We ran PBE on the (1 1 0) surface plane of CsCl-type FeCo (film thickness 5.9 Å) and found that its net spin moment is 2.2 μB/atom.
We ran LDA on HgMg2 (Pnma) and found that its volume per atom is 19 Å³ per atom. As measured, it has a volume of 21.05 Å³/atom (diffraction).